Computed values

GGA-PBE predicts that ordered CdSe<sub>0.5</sub>Te<sub>0.5</sub> in R3m has an atomic volume of 33.4 Å3/atom.
r2SCAN meta-GGA gives RbAgIn2Br8 in P-1 (at 2 GPa) an atomic volume of 29.2 Å3/atom.
GGA-PBEsol predicts that Ta<sub>2</sub>NbN<sub>3</sub> in P-62m (under an applied pressure of 4 GPa) has an atomic volume of 11.1 Å3/atom.
SevenNet-l3i5 (machine-learned potential) predicts that Ni<sub>4</sub>TiSiO<sub>8</sub> in F-43m has an atomic volume of 10.1 Å3/atom.
SevenNet-0 (machine-learned potential) predicts that NaLiIr<sub>2</sub>O<sub>4</sub> in P2/m has an atomic volume of 11.0 Å3/atom.
Vashishta (force field) predicts that beta-tridymite SiO<sub>2</sub> in P6<sub>3</sub>/mmc (+1.6% axial strain in the [0001] direction) has an atomic volume of 17.3 Å3/atom. In the lab, unstrained SiO2 (P63/mmc) shows a volume of 15.23 Å³/atom (diffraction).
GGA-PBEsol gives Ag<sub>3</sub>LiZn<sub>2</sub>S<sub>4</sub> in Imm2 (under an applied pressure of 5 GPa) an atomic volume of 17.2 Å3/atom.
SevenNet-0 (machine-learned potential) gives CoNi<sub>2</sub>Si<sub>6</sub> in P-3m1 (-2.4% axial strain in the [0001] direction) an atomic volume of 13.1 Å3/atom.
SevenNet-l3i5 (machine-learned potential) predicts that ordered Al<sub>0.5</sub>Ga<sub>0.5</sub>P in P-4m2 has an atomic volume of 20.8 Å3/atom.
revPBE gives ordered AlAs<sub>0.5</sub>Sb<sub>0.5</sub> in P-4m2 (+1% equibiaxial strain in (001)) an atomic volume of 27.6 Å3/atom.
SevenNet-0 (machine-learned potential) predicts that Pb2HfTiO6 in Fm-3m has an atomic volume of 13.4 Å3/atom.
MACE-MPA-0 (machine-learned potential) predicts that Fe<sub>7</sub>Co in C2/m (-1.5% axial strain in the [001] direction) has an atomic volume of 11.7 Å3/atom.
PET-OMat-S+D3(BJ) (machine-learned potential) gives Cd2ZnS3 in C2 (+2% biaxial strain in the (001) plane) an atomic volume of 23.5 Å3/atom.
r2SCAN meta-GGA gives BaCaTi<sub>2</sub>O<sub>6</sub> in Amm2 an atomic volume of 12.2 Å3/atom.
GGA-PBEsol gives BAlN<sub>2</sub> in P3m1 an atomic volume of 8.2 Å3/atom.
GGA-PBE gives CrNbCN in R3m an atomic volume of 10.1 Å3/atom.
GGA-PBEsol predicts that BaSrZr2O6 in P4/mmm has an atomic volume of 14.4 Å3/atom.
PBE+D3 gives Se in P3<sub>1</sub>21 (-0.75% equibiaxial strain in (0001)) an atomic volume of 25.3 Å3/atom. When unstrained Se (P3121) is measured, the volume is 26.10 Å³/atom (diffraction).
optB88-vdW predicts that ordered Sn<sub>0.25</sub>Ge<sub>0.75</sub> in P-4m2 (+1% equibiaxial strain in (100)) has an atomic volume of 27.7 Å3/atom.
EAM (force field) predicts that FePtNi<sub>2</sub> in P4mm has an atomic volume of 11.7 Å3/atom.
DFT-LDA gives 3R-MoS<sub>2</sub> in R3m (-0.75% equibiaxial strain in (0001)) an atomic volume of 16.7 Å3/atom. Experiment gives unstrained MoS2 (R3m) a volume of 17.68 Å³/atom (diffraction).
GGA-PBE gives KCuHgI<sub>4</sub> in P222 an atomic volume of 48.0 Å3/atom.
PET-OMat-S (machine-learned potential) predicts that ordered CoGe<sub>0.5</sub>Si<sub>0.5</sub> in P2<sub>1</sub> has an atomic volume of 11.7 Å3/atom.
GGA-PBE gives Ti<sub>3</sub>W<sub>4</sub> in Fmmm (+1.6% axial strain in the [001] direction) an atomic volume of 16.5 Å3/atom.